DFT results

GeSi5C6 (P31m, trigonal), +1% biaxial strain parallel to (10-10) / GGA-PBE / lattice constant c 5.180 Å / density 3.584 g/cm³ / mean distance to the nearest neighbour 1.910 Å / shortest distance from Si to its first shell of neighbours 1.891 Å / longest distance from Si to its first shell of neighbours 1.933 Å / strain normal to the (10-10) plane -0.299 %
ordered AlP0.25As0.75 (R3m, rhombohedral) / GGA-PBE (remark: doubtful) / lattice constant c 39.32 Å
ordered Hf0.8Zr0.2N (R-3m, rhombohedral), uniaxially strained by +1% along [11-20] / GGA-PBEsol / lattice constant c 38.99 Å / density 12.68 g/cm³ / mean distance to the nearest neighbour 2.239 Å / shortest distance from Hf to its first shell of neighbours 2.219 Å / longest distance from Hf to its first shell of neighbours 2.259 Å / mean transverse strain -0.298 %
Ag2In4Sn (I4mm, tetragonal), +1.6% biaxial strain parallel to (100) / GGA-PBEsol / lattice constant c 31.47 Å / density 8.160 g/cm³ / mean distance to the nearest neighbour 3.009 Å / shortest distance from Ag to its first shell of neighbours 2.848 Å / longest distance from Ag to its first shell of neighbours 3.633 Å / strain normal to the (100) plane -1.879 %
ScInO3 (R3c, rhombohedral), +0.5% biaxial strain parallel to (10-10) / GGA-PBEsol / lattice constant c 14.49 Å / density 5.652 g/cm³ / mean distance to the nearest neighbour 2.073 Å / shortest distance from In to its first shell of neighbours 2.128 Å / longest distance from In to its first shell of neighbours 2.277 Å / strain normal to the (10-10) plane -0.460 %
BaNi2P2O8 (R-3, rhombohedral), +1% biaxial strain parallel to (10-10) / GGA-PBEsol / lattice constant c 23.47 Å / density 4.775 g/cm³ / mean distance to the nearest neighbour 1.724 Å / shortest distance from O to its first shell of neighbours 1.527 Å / longest distance from O to its first shell of neighbours 1.568 Å / strain normal to the (10-10) plane -0.603 % [measured: unstrained BaNi2P2O8 (R-3): a = 4.81, c = 23.22 Å (4.2 K)]
Ca2SeTe (R-3m), -1% biaxial strain in the (10-10) plane / GGA-PBE / lattice constant c 21.27 Å / density 4.084 g/cm³ / mean distance to the nearest neighbour 3.039 Å / shortest distance from Ca to its first shell of neighbours 3.004 Å / longest distance from Ca to its first shell of neighbours 3.154 Å / strain normal to the (10-10) plane 0.693 %
ordered In0.5Ga0.5Sb (P3m1, trigonal), -1% biaxial strain parallel to (10-10) / GGA-PBEsol / lattice constant c 7.278 Å / density 5.702 g/cm³ / mean distance to the nearest neighbour 2.683 Å / shortest distance from Ga to its first shell of neighbours 2.641 Å / longest distance from Ga to its first shell of neighbours 2.700 Å / strain normal to the (10-10) plane 0.693 %
graphite (C) (P6_3/mmc, hexagonal), +3% biaxial strain parallel to (0001) / rVV10 (remark: doubtful) / lattice constant c 6.775 Å / strain normal to the (0001) plane 0.629 % [measured: unstrained C (graphite, P63/mmc): a = 2.46, c = 6.73 Å]
B4N3Sb (Pmm2, orthorhombic) / PBE+D3(BJ) (remark: doubtful) / lattice constant c 6.290 Å / mean distance from the Sb site to its 3 nearest neighbours 2.315 Å
AgCoO2 (R-3m, rhombohedral) / GGA-PBEsol (remark: doubtful) / lattice constant c 18.31 Å / mean distance from the Ag site to its 6 nearest neighbours 2.631 Å [measured: a = 2.873, c = 18.336 Å (3-layer polytype, powder)]
LaPd2Sb2 (P4/nmm, tetragonal), -1% biaxial strain parallel to (100) / r²SCAN / lattice constant c 10.31 Å / density 8.675 g/cm³ / mean distance to the nearest neighbour 2.783 Å / shortest distance from Sb to its first shell of neighbours 2.594 Å / longest distance from Sb to its first shell of neighbours 2.697 Å / strain normal to the (100) plane 1.226 % [measured: unstrained LaPd2Sb2 (CaBe2Ge2 type, P4/nmm): a = 4.568, c = 10.266 Å (polycrystal, x-ray diffraction)]
Al2NP (P3m1), -0.75% biaxial strain in the (10-10) plane / GGA-PBE / lattice constant c 5.751 Å / density 2.716 g/cm³ / mean distance to the nearest neighbour 2.030 Å / shortest distance from Al to its first shell of neighbours 1.903 Å / longest distance from Al to its first shell of neighbours 2.081 Å / strain normal to the (10-10) plane 0.531 %
TlFeO3 (R-3c), -2% biaxial strain in the (10-10) plane / GGA-PBE / lattice constant c 13.00 Å / density 9.232 g/cm³ / mean distance to the nearest neighbour 2.005 Å / shortest distance from O to its first shell of neighbours 1.935 Å / longest distance from O to its first shell of neighbours 1.994 Å / strain normal to the (10-10) plane 1.717 %
K2MnCoF6 (P4/mmm, tetragonal), uniaxially strained by +1.6% along [100] / GGA-PBEsol (remark: not the ground state) / lattice constant c 8.243 Å / density 3.679 g/cm³ / mean distance to the nearest neighbour 2.193 Å / shortest distance from Co to its first shell of neighbours 2.025 Å / longest distance from Co to its first shell of neighbours 2.069 Å / mean transverse strain -0.520 %
Hf3Nb2N5 (R-3m), -0.5% uniaxial strain along [1-100] / r²SCAN / lattice constant c 38.92 Å / density 11.77 g/cm³ / mean distance to the nearest neighbour 2.224 Å / shortest distance from Nb to its first shell of neighbours 2.228 Å / longest distance from Nb to its first shell of neighbours 2.236 Å / mean transverse strain 0.147 %